crystal, functional, atomic volume [Å³/atom], measured
perovskite potassium zinc fluoride, HSE06, 13.6, volume 13.29 Å³/atom (diffraction)